crystal; symmetry; case; theory; remark; result; measured
CaIrB; P-6m2, no. 187; -; r2SCAN+rVV10; -; calculated band gap 0.00 eV; -
ReB2-type RuB2; P63/mmc; +2% uniaxial strain along [0001]; DFT-LDA; -; calculated band gap 0.00 eV; unstrained RuB2 (Pmmn): band gap = 0 eV (a metal, no gap)
Cd3Ga3Bi3SeS2; Cm, no. 8; -; rVV10; -; calculated band gap 0.00 eV; -
ordered HgSe0.8Te0.2; R3m, no. 160; -; Stillinger-Weber (force field); -; lowest optical phonon at the zone centre (negative if imaginary) 24.29 cm⁻¹; -
MgSi2; R-3m, no. 166; -; PET-OMAD-S (machine-learned potential); -; "elastic constant C44 37.66 GPa; Poisson's ratio (Hill average) 0.234; longitudinal speed of sound in a polycrystal 7.306 km/s; transverse speed of sound in a polycrystal 4.306 km/s; elastic Debye temperature 533.9 K"; -
HfSnSe4; P2/m, no. 10; -; r2SCAN+D3(BJ); -; "density 6.532 g/cm³; mean distance to the nearest neighbour 2.678 Å; lattice constant a 6.205 Å; lattice constant b 3.778 Å; lattice constant c 6.650 Å; β of the conventional cell 91.51 °"; -
Bi2STeCl2; P3m1; -; r2SCAN+D3(BJ); -; electron effective mass 0.55 electron masses; -
LiBa2NTe; P4/mmm; -; GGA-PBEsol; "doubtful: two programs disagree under PBEsol; without LO-TO splitting"; highest zone-center phonon 330 cm⁻¹; -
Ga3B2P5; Imm2, no. 44; -; r²SCAN; -; volume 16.5 Å³ per atom; -
Pd2B; Pnnm, no. 58; (100) biaxial strain, ε = -2.4%; DFT-LDA; -; density of states within about 0.2 eV of the Fermi level 0.270 states/eV per atom; -
LuTi2Al2Ga2; Imm2, no. 44; -; r²SCAN; -; formation energy -0.53 eV per atom; -
In2Ga2NSb3; P3m1, no. 156; strained +2.4% in shear between [11-20] and [0001]; r²SCAN; -; lowest optical phonon at the zone centre (negative if imaginary) 28.54 cm⁻¹; -
ordered In0.6Al0.4P0.4Sb0.6; R3m, no. 160; -; PET-MAD-S 1.6 (machine-learned potential); -; lowest optical phonon at the zone centre (negative if imaginary) 27.09 cm⁻¹; -
BAl2P2Sb; P3m1, no. 156; -; PET-MAD-S 1.6 (machine-learned potential); -; "lowest optical phonon at the zone centre (negative if imaginary) 83.28 cm⁻¹; mean lattice thermal conductivity at 300 K 61.97 W/(m K); lattice thermal conductivity across the c axis at 300 K 74.27 W/(m K); lattice thermal conductivity along the c axis at 300 K 37.38 W/(m K); mean lattice thermal conductivity at 300 K with a single isotope of each element 63.51 W/(m K)"; -
YNbN2; P63/mmc, no. 194; (0001) biaxial strain, ε = +1.5%; r²SCAN; -; volume 12.5 Å³ per atom; -
B2 cobalt monoaluminide; -; strained +4.5% in shear between [001] and [110]; GGA-PBEsol; -; lowest optical phonon at the zone centre (negative if imaginary) 309.6 cm⁻¹; -
WV3Si3Ge; Pm, no. 6; -; DFT-LDA; doubtful: it includes the strain energy of another functional's geometry; formation energy -0.25 eV per atom; -
L12-ordered Ni3Co; -; -; HISS; without LO-TO splitting; highest zone-center phonon 315 cm⁻¹; -
ordered InAs0.8Sb0.2; I-4m2, no. 119; -; HISS+SOC; -; "calculated smallest direct gap 0.416 eV; hole mass (harmonic mean over directions) 0.069 m_e"; -
ordered CdGa0.5Al0.5; C2/m, no. 12; -; r2SCAN+SOC; -; formation energy 0.13 eV per atom; -
LaZrCo2Ge2; P-3m1, no. 164; -; MACE-MPA-0 (machine-learned potential); without LO-TO splitting; highest zone-center phonon 203 cm⁻¹; -
MgHg4S4Se; R3m; +1.6% biaxial strain in the (0001) plane; BEEF-vdW; -; volume 28.2 Å³ per atom; -
cubic tricopper nitride; -; (001) biaxial strain, ε = +1.5%; HISS; -; "calculated smallest direct gap 2.077 eV; energy relative to the unstrained cell 5.238 meV/atom; mean in-plane stress, positive in tension 3.906 GPa"; Cu3N (Pm-3m): smallest direct gap = 1.9 eV (direct Tauc gap, N-rich film sputtered in N2+Ar at 5.0 Pa, surface oxidised, transmission)
Cu5Si; P-62m; -; vdW-DF3-opt2; doubtful: it includes the strain energy of another functional's geometry; formation energy -0.04 eV per atom; -